First-principles data

hexagonal TaSiC2 (space group P63mc, No. 186), neutral silicon on the carbon site (SiC) (next to 1 Si and 3 Ta), 32-atom supercell by DFT-PBE => DOS within ~0.4 eV of EF 0.306 states/eV per atom
rhombohedral indium gallium selenide (InGaSe2) (space group R3m, No. 160), sheet, 3 ML by r²SCAN+D4 (remark: doubtful) => VBM depth below vacuum 5.9 eV
trigonal Ge2SbAuTe5 (space group P3m1, No. 156) by DFT-PBEsol => ΔEf -0.1 eV per atom
Bi2Sb4Se6Te3 (space group C2/m), sheet, 2 layers by PBE+D3(BJ) => energy of cleavage 0.4 J/m²
Sc2AlN3 (space group Immm), (010) surface, 8.9 Å film by DFT-PBEsol => VBM depth below vacuum 3.9 eV
monoclinic yttrium tantalum niobium oxide (Y2TaNbO8) (space group C2, No. 5) by HSE06@PBE => theoretical band gap 5.6 eV
NiAs-type MgTe (space group P63/mmc, No. 194), substitutional selenium impurity at the tellurium site (SeTe), site fraction 1/24 by rSCAN (remark: doubtful: it includes the strain energy of another functional's geometry) => ΔE_sub -0.7 eV
hexagonal SnSSe (space group P63mc, No. 186), substitutional phosphorus impurity at the selenium site (PSe), at a (0001) biaxial strain of +0.75% (ordered structure's axes), site fraction 1/8 by r²SCAN+D3(BJ) => total spin moment ms of the cell 0.999 Bohr magnetons, max. atomic spin moment ms 0.176 Bohr magnetons
monoclinic platinum palladium nickel silicide (PtPdNi2Si4) (space group Pm, No. 6), substitutional gold impurity at the platinum site (AuPt), site fraction 1/4 by DFT-PBE => lattice parameter a 5.424 Å, unit-cell parameter b 3.489 Å, cell parameter along the c axis 5.878 Å, average nearest-neighbor distance at the 10-coordinate dopant site 2.647 Å, relative change in volume per atom 0.773 %
(010)-oriented monoclinic HfO2 surface (space group P21/c, No. 14), 10.4 Å thick film by DFT-PBE => VBM depth below vacuum 3.6 eV
tetragonal AgCuIn4 intermetallic (space group I422, No. 97) by r²SCAN+rVV10 => DOS within ~0.4 eV of EF 0.336 states/eV per atom
monoclinic Sn3GeSe8 (space group P2/m, No. 10) by revPBE+D3(BJ) (remark: doubtful: it includes the strain energy of another functional's geometry) => ΔEf -0.3 eV per atom
hexagonal MnFe3 intermetallic (space group P-6m2, No. 187), (11-20) slab, 7.3 Å thick film by MEAM (force field) => surface energy 2.2 J/m²
trigonal Hf2TiCN2 (space group P3m1, No. 156), substitutional chlorine impurity at the carbon site (ClC), site fraction 1/4 by DFT (LDA) => DOS within ~0.4 eV of EF 0.337 states/eV per atom
luzonite-type In3GaAs4 (space group P-43m) by PET-OMAD-S+D3(BJ) (machine-learned potential) => volume per atom 26 Å³/atom
orthorhombic Sn2SbS2I3 (space group Cmc21, No. 36), sheet, 2 ML by DFT (LDA) => electron affinity (EA) 4.5 eV
HgIn2Te4 (space group C2) by PBEsol+D3 => volume per atom 33 Å³/atom; vs experiment: HgIn2Te4 (I-4): volume 33.81 Å³/atom (diffraction)
(11-20)-oriented trigonal In2AlPAs2 surface (space group P3m1, No. 156), 4.2 Å thick film by DFT-PBE => electron affinity (EA) 3.6 eV
trigonal sodium palladium carbide (Na2PdC2) (space group P-3m1, No. 164), (11-20) slab, 8.9 Å thick film by DFT (r2SCAN) => surface energy 0.5 J/m²
Li3GaAl2O6 (space group C2/m), neutral O vacancy (next to 1 Al, 2 Ga and 3 Li), 36-atom cell by HSE06@PBE => theoretical widest gap in the density of states around EF 4.386 eV, theoretical energy of the lowest unoccupied state relative to the highest occupied state 4.386 eV
cubic nickel copper silicide (NiCuSi) (space group F-43m, No. 216), (110) slab, 9.5 Å thick film by DFT-PBE (remark: doubtful: it includes the strain energy of another functional's geometry) => surface energy 1.3 J/m²
(001)-oriented monoclinic AlPO4 surface (space group P21, No. 4), 9.0 Å thick film by DFT-PBE => surface energy 0.9 J/m²
monoclinic tantalum tin sulfide (TaSnS4) (space group P2/m, No. 10), sheet, 1L nanosheet by DFT-PBEsol => DOS within ~0.2 eV of EF 0.414 states/eV per atom
Mg2SnBr6 (space group C2/m), sheet, 1 layer by PET-OMat-S+D3(BJ) (machine-learned potential) => energy of cleavage 0.2 J/m²